Calculated properties

## orthorhombic BaCaAl₄Se₄Te₄ in C222, no. 21
EV93 results
mean electron mass: 0.47 electron masses

## monoclinic RbUO₃Cl in P2₁/m, no. 11, +2% strain applied along the [100] axis
r2SCAN results
static permittivity: 9.9

## rhombohedral CaZnAsI in R3̄m, no. 166, [11̄00]–[0001] shear strain: +3.6%
r2SCAN+D4 results
mean electron mass: 0.15 electron masses

## Ru5Pt4 in I4/mmm, +3% uniaxial strain along [110]
HSE06 results
volume: 14.2 Å³ per atom

## Co2Ni3Pt3Al4 in Pm, at 15 GPa
r2SCAN results
volume: 12.0 Å³ per atom

## trigonal scandium gallium aluminum oxide (ScGaAl₂O₆) in P3̄m1, no. 164, at the lattice parameters of ScInAl₂O₆
HSE06 results
calculated smallest direct gap: 4.491 eV

## trigonal magnesium selenide (MgSe₂) in P3̄m1, no. 164
LDA (VWN) results
remark: doubtful: it includes the strain energy of another functional's geometry
energy relative to the Pa-3 structure: 411.6 meV/atom

## monoclinic PdGeS₂Se in C2/m, no. 12, (010) biaxial strain, ε_∥ = +1.5%, ε_⊥ = 0
HSE06 results
calculated smallest direct gap: 2.372 eV

## CrPtPdNi in P2/m, +1.6% biaxial strain in the (010) plane, other dimensions held
PBEsol results
mean distance to the nearest neighbour: 2.661 Å
shortest distance from Pt to its first shell of neighbours: 2.661 Å
longest distance from Pt to its first shell of neighbours: 2.716 Å

## orthorhombic gallium indium nitride (Ga₅InN₆) in Pmm2, no. 25
GFN1-xTB (tight binding) results
shear modulus (Hill average): 48.58 GPa
Young's modulus (Hill average): 124.6 GPa
Poisson's ratio (Hill average): 0.282
Vickers hardness (empirical estimate): 7.335 GPa
longitudinal speed of sound in a polycrystal: 5.343 km/s
transverse speed of sound in a polycrystal: 2.943 km/s

## monoclinic Sc₃RuCoAl₃Ga in Pm, no. 6, Pm chemical order, 67% hetero-pairs
r2SCAN results
density: 4.930 g/cm³
mean distance to the nearest neighbour: 2.591 Å
lattice constant a: 7.332 Å
lattice constant b: 6.410 Å
lattice constant c: 7.354 Å
β of the conventional cell: 119.7 °

## monoclinic C₇H₅IO₂ in P2₁, no. 4, P = 3 GPa
LDA results
hole mass (harmonic mean over directions): 1.260 m_e

## hexagonal La2O3 in P-3m1, +2% uniaxial strain along [11-20]
BLYP results
remark: doubtful
mean electron mass: 1.45 electron masses

## tetragonal intermetallic Ti₂TaMoNi₂ in P4mm, no. 99
PBEsol results
energy of formation: -0.25 eV per atom

## rhombohedral lead tin magnesium sulfide (Pb₂Sn₂MgS₅) in R3m, no. 160
HSE06 results
calculated band gap: 0.30 eV

## NiTa2O6 in P-421m
mBJ results
largest spin moment on one atom: 1.802 μB
observed: NiTa2O6 (tri-rutile, P42/mnm): ordered moment 1.93 μB (for Ni, 2 K, neutron powder diffraction)

## trigonal V₂W₄C₃N₃ in P3m1, no. 156
PBEsol results
elastic constant C33: 853.1 GPa
elastic constant C44: 231.1 GPa
Poisson's ratio (Hill average): 0.227
longitudinal speed of sound in a polycrystal: 7.371 km/s
transverse speed of sound in a polycrystal: 4.378 km/s
elastic Debye temperature: 676.4 K

## monoclinic intermetallic Fe₅CoNi in Cm, no. 8, (100) biaxial strain, ε = -1.5%
GAM results
calculated band gap: 0.00 eV

## tetragonal samarium gold germanide (SmAu₂Ge₂) in I4/mmm, no. 139
PET-OMat-S (machine-learned potential) results
energy of formation: -0.54 eV per atom

## cubic intermetallic PuRh₃ in Pm3̄m, no. 221, (111) biaxial strain, ε = +2.4%
PET-OMat-S (machine-learned potential) results
remark: without LO-TO splitting
top optical phonon: 165 cm⁻¹

## tetragonal intermetallic V₃Pd₂Pt in P4/mmm, no. 123, +2.4% strain applied along the [110] axis
HSE06 results
calculated band gap: 0.00 eV

## monoclinic bismuth tungsten oxide (Bi₂WO₆) in C2/m, no. 12, -1.5% strain applied along the [010] axis
PBEsol results
volume: 13.7 Å³ per atom
observed: unstrained Bi2WO6 (C2/m): volume 14.40 Å³/atom (diffraction)

## monoclinic ZrVS₃Se in Pm, no. 6
r2SCAN+rVV10 results
volume: 21.0 Å³ per atom

## rhombohedral CS₁₄ in R3̄m, no. 166, P = 0.5 GPa
LDA results
hole mass (harmonic mean over directions): 2.757 m_e

## trigonal Hf₃S₅Te in P31m, no. 157
PET-MAD-S 1.6+D3(BJ) (machine-learned potential) results
shear modulus (Hill average): 22.31 GPa
Young's modulus (Hill average): 54.35 GPa
elastic constant C11: 124.9 GPa
elastic constant C12: 24.88 GPa
elastic constant C13: 7.86 GPa
elastic constant C33: 29.55 GPa

## monoclinic zirconium cobalt palladium phosphide (Zr₄CoPdP₂) in Pm, no. 6
HSE06 results
calculated band gap: 0.00 eV

## tetragonal intermetallic Sc₅PdSn₄ in P4/mmm, no. 123
PET-OMAD-S (machine-learned potential) results
shear modulus (Hill average): 28.60 GPa
Young's modulus (Hill average): 76.07 GPa
elastic constant C11: 111.7 GPa
elastic constant C12: 42.03 GPa
elastic constant C13: 60.39 GPa
elastic constant C33: 130.4 GPa

## orthorhombic intermetallic W₂Ru₅Ni in Amm2, no. 38
LDA results
density of states within about 0.2 eV of the Fermi level: 0.691 states/eV per atom

## tetragonal intermetallic Fe₃Pt₂Pd in P4/mmm, no. 123, 120° spin spiral
r2SCAN results
density of states within about 0.4 eV of the Fermi level: 1.018 states/eV per atom
largest spin moment on one atom: 3.259 μB
energy relative to the parallel start: 275.0 meV per Fe atom

## rhombohedral titanium iron nitride (Ti₂FeN) in R3̄m, no. 166
PBEsol results
net moment: 0.16 μB per atom

## trigonal TiZr₂SSe₅ in P3m1, no. 156
LDA results
remark: doubtful: it includes the strain energy of another functional's geometry
energy of formation: -1.31 eV per atom

## tetragonal barium magnesium cadmium arsenide (Ba₂MgCdAs₄) in I4̄m2, no. 119
HSE06 results
calculated smallest direct gap: 0.385 eV